{"formula": "TiSiC2", "sg": "R3m", "case": "P incorporated on the C sublattice (PC) (next to 3 Si and 1 Ti), 7.14% P", "xc": "DFT-r2SCAN", "a-axis lattice constant [Å]": 3.222, "unit-cell parameter c [Å]": 16.26, "⟨d⟩ from the doped site to its 4 NNs [Å]": 2.283, "relative change in volume per atom [%]": 3.949}
{"formula": "Nb2PdO3S3", "sg": "Cm", "xc": "DFT-r2SCAN", "density of electronic states g(E) within roughly 0.2 eV on either side of the Fermi level [states/eV per atom]": 0.130}
{"formula": "hexagonal tantalum disilicide", "xc": "DFT (LDA)", "computed band-gap energy [eV]": 0.00, "observed": "band gap 0 eV (a metal, no gap)"}
{"formula": "VTaN2(11-20)", "sg": "P-6m2", "case": "8.6 Å film", "xc": "DFT-PBEsol", "density of electronic states g(E) within roughly 0.2 eV on either side of the Fermi level [states/eV per atom]": 0.642}
{"formula": "1T-tantalum disulphide", "sg": "P-3m1", "case": "sheet, 1 layer", "xc": "DFT-PBEsol", "E_vac − EF [eV]": 5.10, "observed": "TaS2 (P-3m1): work function 5.2 eV"}
{"formula": "Tc2KRbO8", "sg": "I-4", "xc": "DFT-PBEsol", "volume [Å^3/atom]": 17.7}
{"formula": "PdRuSi4", "sg": "R-3m", "case": "neutral Pd interstitial (Pd_{i}), 24-atom cell, from the pure elements", "xc": "PET-OMAD-S (machine-learned potential)", "remark": "doubtful: it relaxed to a cell whose proportions differ from the given one's by over 8%", "formation energy [eV]": -0.45}
{"formula": "ordered MoS1.5Se0.5", "sg": "Pmn21", "case": "sheet, 1 layer", "xc": "PBE+D3(BJ)", "remark": "doubtful", "E_vac − E_VBM [eV]": 5.93}
{"formula": "FeRu2V", "sg": "Fm-3m", "xc": "DFT-PBEsol", "density of electronic states g(E) within roughly 0.4 eV on either side of the Fermi level [states/eV per atom]": 0.962, "spin polarization ratio near the Fermi energy [%]": -17.64, "largest atomic spin magnetic moment [μB]": 2.886}
{"formula": "BiCa12P2Sb3O3", "sg": "Fmm2", "xc": "DFT-PBEsol", "me* [m_0]": 0.23}
{"formula": "ZrSSe", "sg": "P3m1", "xc": "DFT-r2SCAN", "computed band-gap energy [eV]": 0.92, "observed": "ZrSSe (P-3m1): band gap 1.46 eV (single crystal, n-type, approximate)"}
{"formula": "Ti3V2Si3", "sg": "P63/mcm", "xc": "PW91", "density of electronic states g(E) within roughly 0.4 eV on either side of the Fermi level [states/eV per atom]": 0.667}